Simulation summary

Formula, Space group, Case, expt., Theory, Remark, Result
TiMo2Pt, P4_2/mmc, -, -, MACE-MPA-0 (machine-learned potential), -, wavenumber of the lowest-lying optical phonon at the Brillouin zone centre (negative if imaginary) 23.56 cm^-1
BaZn2Si2, P-3m1, -, -, PET-OMat-S (machine-learned potential), -, atomic volume 24.0 A^3/atom
Ti3Ir, Cmcm, -, -, HSE06, -, E_f -0.65 eV atom⁻¹
ThTeF2, Pmmn, -1.6% uniaxial strain along [001], -, PBEsol, without LO-TO splitting, highest-frequency Γ mode without LO–TO splitting 385 cm^-1
MgBeZnSe3, P3m1, +1.2% shear strain between [1-100] and [0001], -, HSE06, -, calculated Eg (direct) 3.213 eV
CaCo2Si2, I4/mmm, "+2.4% biaxial strain in the (001) plane, other dimensions held", -, LDA, -, D(E) averaged from about 0.2 eV below to about 0.2 eV above EF 0.577 states/eV per atom; elastic strain energy 16.57 meV per atom; mean biaxial stress (tension positive) 7.091 GPa
ordered Mg0.5Zn0.5O, Cmmm, -, "Mg0.5Zn0.5O (alloy, P63mc): band gap 4.5 eV (film)", r2SCAN0, -, calculated Eg (direct) 4.813 eV
Sn3SeS5, R3, -0.75% uniaxial strain along [11-20], -, r2SCAN+D3(BJ), -, wavenumber of the lowest-lying optical phonon at the Brillouin zone centre (negative if imaginary) 73.34 cm^-1
FrPtF6, R-3m, "+2% biaxial strain in the (0001) plane, other dimensions held", -, vdW-DF-cx, -, D(E) averaged from about 0.2 eV below to about 0.2 eV above EF 1.732 states/eV per atom
NbTeS4, C2/m, -, -, r2SCAN+D3(BJ), -, density 4.331 g/cm³; average nearest-neighbour interatomic distance 2.510 angstrom; a-axis lattice constant 12.93 angstrom; b-axis length 3.543 angstrom; c-axis lattice parameter 6.631 angstrom; angle between the a and c axes of the conventional cell 118.4 °
Co4ZrTaSi4, Cmmm, -, -, r2SCAN+SOC, -, atomic volume 12.8 A^3/atom
Rb2ZrCl4Br2, I4/m, -, -, PET-OMat-S+D3(BJ) (machine-learned potential), -, atomic volume 30.9 A^3/atom
ordered In0.5Al0.5N, R3m, +1.6% biaxial strain in the (10-10) plane, -, r²SCAN, -, elastic strain energy 6.581 meV per atom; mean biaxial stress (tension positive) 5.139 GPa
ordered Sn0.5Si0.5PbO4, Immm, -, -, SevenNet-l3i5 (machine-learned potential), -, atomic volume 12.4 A^3/atom
ordered Sc0.5In0.5N, I4_1/amd, -, -, MGGAC, -, CBM effective mass 0.23 m_0
Hf3O, R-3c, -, -, BEEF-vdW, -, wavenumber of the lowest-lying optical phonon at the Brillouin zone centre (negative if imaginary) 91.24 cm^-1
Zr2CoNi, P2_1/m, -, -, HSE06, -, atomic volume 16.1 A^3/atom
HfNiBi, F-43m, "+3% biaxial strain in the (110) plane, other dimensions held", -, SevenNet-0 (machine-learned potential), without LO-TO splitting, highest-frequency Γ mode without LO–TO splitting 157 cm^-1
Zr2RuPd, Fm-3m, -, -, PET-OMAD-S (machine-learned potential), without LO-TO splitting, highest-frequency Γ mode without LO–TO splitting 196 cm^-1
CaMn2As2, P-3m1, +1% biaxial strain in the (0001) plane, -, PBEsol, not the ground state; without LO-TO splitting, highest-frequency Γ mode without LO–TO splitting 285 cm^-1
Mn2ReFeB4, Pm, -, -, PET-OMat-S (machine-learned potential), -, K0 254 GPa
CsGaAsH, P3m1, -, -, PET-OMAD-S (machine-learned potential), -, wavenumber of the lowest-lying optical phonon at the Brillouin zone centre (negative if imaginary) 65.18 cm^-1
CdPd2Cu, Fm-3m, -, -, HSE06, -, D(E) averaged from about 0.2 eV below to about 0.2 eV above EF 0.142 states/eV per atom; GH 41.14 GPa; E_VRH 111.6 GPa; c11 152.9 GPa; c12 117.8 GPa; c44 71.90 GPa
PbInN, P4/nmm, -, -, optB86b-vdW, -, E_f 0.39 eV atom⁻¹
Au, R-3m, -, "Au (Fm-3m): transverse speed of sound 1.2 km/s (approximate), Debye temperature 162 K (0 K, from elastic constants)", r²SCAN, -, vt (polycrystal) 1.076 km/s; Debye temperature (elastic) 140.1 K
TiTaCu4, Immm, -, -, PBEsol, doubtful: it relaxed to a cell whose proportions differ from the given one's by over 8%, D(E) averaged from about 0.4 eV below to about 0.4 eV above EF 0.416 states/eV per atom; highest Gamma-point phonon wavenumber of the calculated cell 307.7 cm^-1
ordered Ga0.6Al0.4P0.2As0.8, R3m, -2.4% uniaxial strain along [11-20], -, HSE06, -, calculated energy band gap 1.83 eV
Nb3MoS8, R3m, -, -, r2SCAN+D3(BJ), -, D(E) averaged from about 0.4 eV below to about 0.4 eV above EF 0.591 states/eV per atom
Zr3C2As, P6_3/mmc, on the lattice of Ti3C2As, -, HSE06, -, D(E) averaged from about 0.4 eV below to about 0.4 eV above EF 0.280 states/eV per atom
In2BAlSb2P2, P1, -, -, r²SCAN, -, density 4.966 g/cm³; average nearest-neighbour interatomic distance 2.276 angstrom; a-axis lattice constant 5.825 angstrom; b-axis length 5.846 angstrom; c-axis lattice parameter 6.880 angstrom; average distance from the B site to its 4 nearest neighbors 2.165 angstrom
Ti4CuAl3, P3m1, -, -, HSE06, -, E_f -0.10 eV atom⁻¹
MgSiO3 ilmenite, -, -, "MgSiO3 (enstatite, Pbca): band gap 8.8 eV (300 K, normal-incidence specular reflectance)", DD-RSH-CAM, -, calculated energy band gap 10.42 eV